First-principles data

Within GGA-PBEsol, orthorhombic BaMg (Pmma) is found to have a K0 of 18 GPa. orthorhombic Sr2MgBiP (Cmc2_1) was studied in PET-OMat-S (machine-learned potential), where its K0 equals 35 GPa. monoclinic Y2LuScO6 (P2_1/c) was studied in SevenNet-l3i5+D3(BJ) (machine-learned potential), where its K0 equals 161 GPa. tetragonal Ti5MoN6 (I4/mmm) was studied in MACE-MPA-0 (machine-learned potential), where its K0 equals 218 GPa. Experiment gives CdTe (F-43m) a bulk modulus of 42.9 GPa. hexagonal cadmium telluride was studied in PET-OMAD-S (machine-learned potential), where its K0 equals 40 GPa. tetragonal Ta2CoNi5Al4 (I4/mmm) was studied in MACE-MPA-0 (machine-learned potential), where its K0 equals 180 GPa. Within PET-OMat-S (machine-learned potential), monoclinic Fe7Ga3 (C2/m) is found to have a K0 of 120 GPa. Experiment gives Sb2Se3 (Pnma) a bulk modulus of 30 GPa (powder, pressure-volume equation of state). Within rev-vdW-DF2, Sb2Se3 (C2/m) is found to have a K0 of 39 GPa. Within GGA-PBEsol, orthorhombic Sc3Ag2RhGe3 (Amm2) is found to have a K0 of 119 GPa. cubic Y4Po3Te (Pm-3m) was studied in r2SCAN meta-GGA, where its K0 equals 59 GPa. Within GGA-PBEsol, tetragonal Nb2CrRuN2 (P4mm) is found to have a K0 of 309 GPa. orthorhombic SrCo4RhP2 (Immm) was studied in PET-OMat-S (machine-learned potential), where its K0 equals 126 GPa.